DFT results

Compound, Symmetry, Case, Functional, V/N [A^3/atom], measured
Mg30CoMnO32, P4/mmm, -, r2SCAN+U, 9.4, -
TiSn7O8(SO4)8, P-1, -, r2SCANh, 13.0, -
LiCu2F5, Cmcm, -, DFT-r2SCAN, 11.9, -
RaCu, P6_3/mmc, -, r2SCAN+rVV10, 36.8, -
copper aluminum ditelluride (CuAlTe2), I-42d, -, r2SCAN+rVV10, 27.0, -
AuHf8Zr7O32, P1, -, PBE0, 11.2, -
KInTe2, I4/mcm, -, r2SCAN+rVV10, 34.1, "volume = 33.78 Å³/atom (296 K, diffraction)"
ScMnPt2, Pmmm, -, DFT-r2SCAN, 16.3, -
In6WO12, R-3, -, DFT-PBEsol, 12.3, volume = 12.19 Å³/atom (diffraction)
RbK2ScV2O8, P-3m1, -, r2SCAN+rVV10, 15.2, -
Tl2Ti2O5, C2/m, -, DFT-HSE06, 16.4, -
Nb2W, Fmmm, no spin, DFT-r2SCAN, 17.2, -
MnP-type platinum silicide, -, -, r2SCAN+rVV10, 14.9, volume = 14.79 Å³/atom (diffraction)
LiRuGe4, I4/mcm, -, DFT-r2SCAN, 15.8, -
Ni2Rh13, P-1, -, DFT-r2SCAN, 13.8, -
BaLaAlO4, P2_12_12_1, -, DFT-r2SCAN, 14.9, -
TaAl2, I41/amd, -, DFT-r2SCAN, 15.9, -
tetradymite (Bi2Te2S), R-3m, -, vdW-DF3-opt2, 31.6, volume = 32.48 Å³/atom (diffraction)
Pr2ScNbO7, Imma, -, DFT-HSE06, 13.5, -
CuHg2AlSe4, I-4, -, DFT-HSE06, 25.4, -
Mn2GaB2, Cmmm, -, DFT-r2SCAN, 9.9, -
gahnite (zinc aluminate), -, -, r2SCAN+rVV10, 9.4, volume = 9.44 Å³/atom (diffraction)
IrS4, C2/m, -, DFT-r2SCAN, 19.8, -
Zr4CoCu, I422, -, DFT-r2SCAN, 18.6, -
delafossite CuRhO2, -, -, DFT-r2SCAN, 11.7, volume = 11.71 Å³/atom (diffraction)
Hg3O(AsO4), P2_1/c, -, DFT-r2SCAN, 15.9, -
Re3Ni, P6_3/mmc, -, r2SCAN+rVV10, 13.5, -
PrRhAl, Pnma, -, DFT-r2SCAN, 20.6, -
Mg2ZnS3, Cmc2_1, -, DFT-HSE06, 21.8, -
MgHgZn2Se4, I-4, -, r2SCAN+rVV10, 24.8, -
Ag16Mg8Ga7SbF56, C2/m, -, DFT-r2SCAN, 13.1, -
RbSnTe2, I4/mcm, -, r2SCAN+rVV10, 36.1, -